Simulation summary

NbGe2 (space group I4/mmm) | HSE06 | volume: 16 Å³/atom
SbS (space group P-3m1) | rVV10 | volume: 26 Å³/atom
monoclinic Fe2Co2Cu5Au3 (space group Cm), -1% (001) biaxial strain | r²SCAN | volume: 13 Å³/atom
orthorhombic Zr2Co2Ni (space group Immm), +1.6% (001) biaxial strain | EAM (force field) | volume: 15 Å³/atom
hexagonal HgCu5 (space group P-62m) | TM | volume: 13 Å³/atom
orthorhombic PbZnSe2 (space group Pmc21) | HSE06 | volume: 30 Å³/atom
triclinic ScGaNb2O8 (space group P-1) | GGA-PBEsol | volume: 11 Å³/atom
trigonal ordered ZrPtSe3.5Te0.5 (space group P3m1) | rev-vdW-DF2 | volume: 24 Å³/atom
tetragonal TiZnAu (space group I4mm) | r²SCAN | volume: 16 Å³/atom
hexagonal Sr5Ga5Si (space group P-6m2) | PET-MAD-S 1.6 (machine-learned potential) | volume: 27 Å³/atom
orthorhombic Ni5In2 (space group Cccm), +1.5% (001) biaxial strain | r2SCAN+rVV10 | volume: 13 Å³/atom
tetragonal Ga5N4P (space group I-4m2) | GFN1-xTB (tight binding) | volume: 15 Å³/atom
monoclinic ordered Sn2CdS1.5Se1.5 (space group C2/m), pressurized to 6 GPa | GGA-PBEsol | volume: 22 Å³/atom
orthorhombic NaAs3O4I2 (space group Amm2), pressurized to 4 GPa | GGA-PBEsol | volume: 16 Å³/atom
monoclinic C2H6Zn (space group P21/c), pressurized to 4 GPa | PET-MAD-S 1.6+D3(BJ) (machine-learned potential) | volume: 8 Å³/atom
orthorhombic ordered In0.5Al3.5NP3 (space group Pmm2) | r²SCAN | volume: 18 Å³/atom
tetragonal V2MnPd9 (space group P4/mmm) | r²SCAN | volume: 15 Å³/atom
trigonal HfVSnS6 (space group P3m1), ↑↓↑↓ spin stacking of (10-10) planes | rev-vdW-DF2 | volume: 21 Å³/atom
cubic CaCu (space group Pm-3m) | r²SCAN | volume: 22 Å³/atom
rhombohedral Rb2CaSe2O8 (space group R-3m) | r²SCAN | volume: 16 Å³/atom
rhombohedral ordered Cs0.5K0.5O4Br0.5Cl0.5 (space group R3m) | r²SCAN | volume: 18 Å³/atom
C5H8F4N2O (space group C2/c), -0.75% biaxial strain in the (001) plane | rVV10 | volume: 9 Å³/atom; vs lab value: unstrained C5H8F4N2O (C2/c): volume = 9.04 Å³/atom (93 K, diffraction)
orthorhombic LiCuZnHfS4 (space group P222) | r²SCAN | volume: 20 Å³/atom
tetragonal HfSiTe (hafnium silicon telluride) (space group P4/nmm) | r²SCAN | volume: 23 Å³/atom; vs lab value: volume = 21.84 Å³/atom (diffraction)